{"formula": "CrVO4-type VPO4", "expt.": "ordered moment 0.8 μB (for V, at 2 K, by neutron diffraction, on a powder)", "xc": "r2SCAN", "largest site-resolved magnetic moment [μB]": 1.50, "magnetization [T]": 0.00, "energetic preference for ferromagnetism over the lowest-lying alternative ordering [meV per magnetic atom]": -32}
{"formula": "InTaS3I", "sg": "Pmmn", "xc": "r²SCAN+rVV10", "remark": "the magnetic order is undecided", "largest site-resolved magnetic moment [μB]": 0.19, "magnetization [T]": 0.00, "unsigned degree of spin polarisation at EF [%]": 0.0}
{"formula": "Cs2KCrF6", "sg": "Fm-3m", "xc": "PBE", "largest site-resolved magnetic moment [μB]": 2.39, "magnetization [T]": 0.18, "energetic preference for ferromagnetism over the lowest-lying alternative ordering [meV per magnetic atom]": 0.0}
{"formula": "Ra2CrWO6", "sg": "Cmc2_1", "xc": "r²SCAN+U+rVV10", "largest site-resolved magnetic moment [μB]": 2.35, "magnetization [T]": 0.00, "energetic preference for ferromagnetism over the lowest-lying alternative ordering [meV per magnetic atom]": -8}
{"formula": "Ba6Cr5Ge5O24", "sg": "I41/a", "xc": "r²SCAN+U", "remark": "the magnetic order is undecided", "largest site-resolved magnetic moment [μB]": 2.51, "magnetization [T]": 0.22, "energetic preference for ferromagnetism over the lowest-lying alternative ordering [meV per magnetic atom]": -6}
{"formula": "Ni5O6", "sg": "C2/m", "xc": "r²SCAN+U", "largest site-resolved magnetic moment [μB]": 1.81, "magnetization [T]": 0.00, "energetic preference for ferromagnetism over the lowest-lying alternative ordering [meV per magnetic atom]": -74}
{"formula": "Y2MnSi2", "sg": "Ibam", "xc": "r2SCAN", "largest site-resolved magnetic moment [μB]": 3.35, "magnetization [T]": 0.00, "unsigned degree of spin polarisation at EF [%]": 0.0, "energetic preference for ferromagnetism over the lowest-lying alternative ordering [meV per magnetic atom]": -157}
{"formula": "La4Mn", "sg": "P-3m1", "xc": "PBE", "largest site-resolved magnetic moment [μB]": 3.65, "magnetization [T]": 0.21, "unsigned degree of spin polarisation at EF [%]": 13, "energetic preference for ferromagnetism over the lowest-lying alternative ordering [meV per magnetic atom]": 1}
{"formula": "Co3B", "sg": "Pnma", "expt.": "ordered moment 1.116 μB (for Co, saturation magnetization), saturation moment per atom 0.84 μB (Fe3C type, bulk magnetic measurements)", "xc": "r2SCAN", "largest site-resolved magnetic moment [μB]": 1.52, "magnetization [T]": 1.34, "unsigned degree of spin polarisation at EF [%]": 62, "energetic preference for ferromagnetism over the lowest-lying alternative ordering [meV per magnetic atom]": 43}
{"formula": "Cu2CoO4", "sg": "R3m", "xc": "r²SCAN+U", "largest site-resolved magnetic moment [μB]": 2.57, "magnetization [T]": 0.68, "unsigned degree of spin polarisation at EF [%]": 95, "energetic preference for ferromagnetism over the lowest-lying alternative ordering [meV per magnetic atom]": 92}
{"formula": "Mn2CuAu3Al2", "sg": "Pn-3m", "xc": "PBE", "largest site-resolved magnetic moment [μB]": 3.72, "magnetization [T]": 0.71, "unsigned degree of spin polarisation at EF [%]": 35, "energetic preference for ferromagnetism over the lowest-lying alternative ordering [meV per magnetic atom]": 16}
{"formula": "LiTi2O4", "sg": "Imma", "xc": "r²SCAN+U", "largest site-resolved magnetic moment [μB]": 0.56, "magnetization [T]": 0.00, "energetic preference for ferromagnetism over the lowest-lying alternative ordering [meV per magnetic atom]": -9}
{"formula": "Cs3FeSe2I2", "sg": "Immm", "xc": "r²SCAN+rVV10", "largest site-resolved magnetic moment [μB]": 3.33, "magnetization [T]": 0.00}
{"formula": "Mn2Co2As3S", "sg": "Pm", "xc": "PBE", "largest site-resolved magnetic moment [μB]": 1.64, "magnetization [T]": 0.00, "unsigned degree of spin polarisation at EF [%]": 12, "energetic preference for ferromagnetism over the lowest-lying alternative ordering [meV per magnetic atom]": -32}
{"formula": "Ba3La2Cu4O10", "sg": "I4mm", "xc": "PBEsol", "remark": "the magnetic order is undecided", "largest site-resolved magnetic moment [μB]": 0.13, "magnetization [T]": 0.02, "unsigned degree of spin polarisation at EF [%]": 44, "energetic preference for ferromagnetism over the lowest-lying alternative ordering [meV per magnetic atom]": 0.0}
{"formula": "RbPdF3", "sg": "Pm-3m", "xc": "PBE", "largest site-resolved magnetic moment [μB]": 0.90, "magnetization [T]": 0.00, "energetic preference for ferromagnetism over the lowest-lying alternative ordering [meV per magnetic atom]": -85}
{"formula": "Sr2MnSbO6", "sg": "I4/mmm", "xc": "r2SCAN", "largest site-resolved magnetic moment [μB]": 3.26, "magnetization [T]": 0.37, "energetic preference for ferromagnetism over the lowest-lying alternative ordering [meV per magnetic atom]": 23}
{"formula": "AgFe2F3", "sg": "C2", "xc": "r²SCAN+U", "largest site-resolved magnetic moment [μB]": 3.34, "magnetization [T]": 0.00, "energetic preference for ferromagnetism over the lowest-lying alternative ordering [meV per magnetic atom]": -16}
{"formula": "FeOCl·2H2O", "sg": "C2/c", "xc": "r²SCAN+rVV10", "largest site-resolved magnetic moment [μB]": 3.47, "magnetization [T]": 0.00, "energetic preference for ferromagnetism over the lowest-lying alternative ordering [meV per magnetic atom]": -414}
{"formula": "Fe3B2", "sg": "Cmmm", "xc": "r2SCAN", "largest site-resolved magnetic moment [μB]": 2.86, "magnetization [T]": 1.86, "unsigned degree of spin polarisation at EF [%]": 10, "energetic preference for ferromagnetism over the lowest-lying alternative ordering [meV per magnetic atom]": 28}
{"formula": "CsCaCrF6", "sg": "Imma", "xc": "r²SCAN+U", "largest site-resolved magnetic moment [μB]": 2.39, "magnetization [T]": 0.00, "energetic preference for ferromagnetism over the lowest-lying alternative ordering [meV per magnetic atom]": -13}
{"formula": "FeZn3", "sg": "P6_3/mmc", "xc": "r2SCAN", "largest site-resolved magnetic moment [μB]": 2.72, "magnetization [T]": 0.00, "unsigned degree of spin polarisation at EF [%]": 0.0, "energetic preference for ferromagnetism over the lowest-lying alternative ordering [meV per magnetic atom]": -23}
{"formula": "Rb2MgNiBr6", "sg": "P-3m1", "xc": "r²SCAN+rVV10", "largest site-resolved magnetic moment [μB]": 1.49, "magnetization [T]": 0.00, "energetic preference for ferromagnetism over the lowest-lying alternative ordering [meV per magnetic atom]": -116}
{"formula": "Fe3Si2", "sg": "C2/m", "xc": "r2SCAN", "largest site-resolved magnetic moment [μB]": 2.92, "magnetization [T]": 0.00, "unsigned degree of spin polarisation at EF [%]": 0.0, "energetic preference for ferromagnetism over the lowest-lying alternative ordering [meV per magnetic atom]": -12}